First-principles data

At the linear response in r2SCAN level, hexagonal Ac3Os [P6322, hexagonal] shows an EPC constant λ calculated with r2SCAN of 0.47.
At the linear response in r2SCAN level, tetragonal LaCuSi3 [I4mm, tetragonal] shows an EPC constant λ calculated with r2SCAN of 0.68.
According to linear response in r2SCAN, orthorhombic ScPt3B [Cmm2, orthorhombic] has an EPC constant λ calculated with r2SCAN of 0.45.
At the linear response in r2SCAN level, orthorhombic Ba2Pt2Ag [Immm, orthorhombic] shows an EPC constant λ calculated with r2SCAN of 0.31.
At the linear response in r2SCAN level, rhombohedral Na4F [R-3m, rhombohedral] shows an EPC constant λ calculated with r2SCAN of 0.17.
At the linear response in r2SCAN level, orthorhombic Cr3BeSiB4 [Imm2, orthorhombic] shows an EPC constant λ calculated with r2SCAN of 0.41.
At the linear response in r2SCAN level, ThTl3 [Pm-3m] shows an EPC constant λ calculated with r2SCAN of 0.45.
According to linear response in r2SCAN, monoclinic TiTa3 [C2/m, monoclinic] has an EPC constant λ calculated with r2SCAN of 1.19.
At the linear response in r2SCAN level, orthorhombic WRhPd [Imm2, orthorhombic] shows an EPC constant λ calculated with r2SCAN of 0.45.
According to linear response in r2SCAN, rhombohedral LiMgTi2TaC2O3 [R3m, rhombohedral] has an EPC constant λ calculated with r2SCAN of 0.41.
According to linear response in r2SCAN, ζ′-Au5Sn has an EPC constant λ calculated with r2SCAN of 0.58.
At the linear response in r2SCAN level, Hf4TeS [P-3m1] shows an EPC constant λ calculated with r2SCAN of 0.27.
Experiment gives LuGa3 (Pm-3m) an electron–phonon coupling constant of 0.55 (cubic AuCu3-type, single crystal, by McMillan's formula, specific heat with McMillan inversion). According to linear response in r2SCAN, AuCu3-type LuGa3 has an EPC constant λ calculated with r2SCAN of 0.61.
At the linear response in r2SCAN level, tetragonal In4SeS4 [I4/m, tetragonal] shows an EPC constant λ calculated with r2SCAN of 0.48.
At the linear response in r2SCAN level, hexagonal LiPd2Be15 [P-6m2, hexagonal] shows an EPC constant λ calculated with r2SCAN of 0.31.